First-principles data

GW (G0W0 from r2SCAN) run on β-Y2Si2O7 (C2/m, no. 12), silicon-site rhenium (ReSi), substituted fraction x = 1/6 finished: calculated widest gap near the Fermi level = 3.016 eV, calculated gap between filled and empty levels = 2.705 eV
r²SCAN run on monoclinic lithium barium aluminum sulfide LiBa2AlS4 (P21/m, no. 11), sulfur-site chlorine (ClS) (site 1 of 3), substituted fraction x = 1/16 finished: calculated widest gap near the Fermi level = 2.784 eV, calculated gap between filled and empty levels = 0.000 eV
DD-r2SCANH run on chalcopyrite MgSiP2 (I-42d) finished: calculated widest gap near the Fermi level = 2.243 eV, calculated gap between filled and empty levels = 2.243 eV; vs measured: band gap 2.03 eV (chalcopyrite, 298 K, pseudodirect, E perpendicular to c, photoconductivity)
r²SCAN run on trigonal potassium silver cobalt hydride K2AgCoH6 (P-3m1, no. 164), neutral cobalt self-interstitial (Co_i), 30-atom supercell (remark: doubtful) finished: calculated widest gap near the Fermi level = 0.427 eV, calculated gap between filled and empty levels = 0.000 eV
HSEsol run on triclinic MgZn5SeTe5 (P1, no. 1), zinc-site mercury (HgZn) (site 1 of 5), substituted fraction x = 1/10 finished: calculated widest gap near the Fermi level = 1.800 eV, calculated gap between filled and empty levels = 1.800 eV
r²SCAN run on orthorhombic CdSO4 (Cmcm, no. 63) finished: calculated widest gap near the Fermi level = 3.802 eV, calculated gap between filled and empty levels = 3.802 eV
HSE06 run on monoclinic In4AlP3As2 (Cm, no. 8) finished: calculated widest gap near the Fermi level = 1.349 eV, calculated gap between filled and empty levels = 1.349 eV
HSE06 run on monoclinic MgZn2S2Se (Cm, no. 8), magnesium-site calcium (CaMg), substituted fraction x = 1/6 finished: calculated widest gap near the Fermi level = 3.219 eV, calculated gap between filled and empty levels = 3.219 eV
r²SCAN run on triclinic TeS (P1, no. 1) (remark: doubtful: it relaxed to a cell whose proportions differ from the given one's by over 8%) finished: calculated widest gap near the Fermi level = 1.212 eV, calculated gap between filled and empty levels = 1.212 eV
HSE06 run on orthorhombic indium gallium aluminum phosphide InGa3Al2P6 (C222, no. 21), neutral gallium self-interstitial (Ga_i), 24-atom supercell finished: calculated widest gap near the Fermi level = 0.281 eV, calculated gap between filled and empty levels = 0.000 eV
r2SCAN+D3(BJ) run on trigonal vanadium chloride VCl3 (P-31m, no. 162) finished: calculated widest gap near the Fermi level = 0.790 eV, calculated gap between filled and empty levels = 0.495 eV; vs measured: VCl3 (R-3): band gap 2.08 eV (film, 1 layer, 4.3 K, scanning tunnelling spectroscopy)
HSEsol run on orthorhombic Y2BiSbO8 (Cmmm, no. 65), neutral bismuth-on-yttrium antisite defect (BiY), 24-atom supercell finished: calculated widest gap near the Fermi level = 1.526 eV, calculated gap between filled and empty levels = 0.738 eV
r²SCAN run on Rb2CrF5 (P4/mmm) finished: calculated widest gap near the Fermi level = 2.798 eV, calculated gap between filled and empty levels = 2.798 eV
PBEsol run on Cd2SnSiO6 (R3), Ga substituting for Sn, 1 in 4 finished: calculated widest gap near the Fermi level = 1.652 eV, calculated gap between filled and empty levels = 0.000 eV
revTPSS run on trigonal Zn3S2Te (P3m1, no. 156) finished: calculated widest gap near the Fermi level = 0.470 eV, calculated gap between filled and empty levels = 0.470 eV
HSE06 run on Pt2S3Se, 2D sheet finished: calculated widest gap near the Fermi level = 2.403 eV, calculated gap between filled and empty levels = 2.403 eV